Simulation summary

Formula & Symmetry & System & Theory & Result & experiment \\
\hline
U$_{3}$As$_{4}$ & I$\bar{4}$3d & - & r2SCAN & net magnetic moment μ 0.86 μB per atom & net moment 0.793 μB/atom (at 4 K, from the magnetisation, on a single crystal) \\
Tl$_{2}$AsBi & I$\bar{4}$2d & (110) in-plane biaxial strain of -1.2% & PBEsol & volume 34.5 Å3/atom & - \\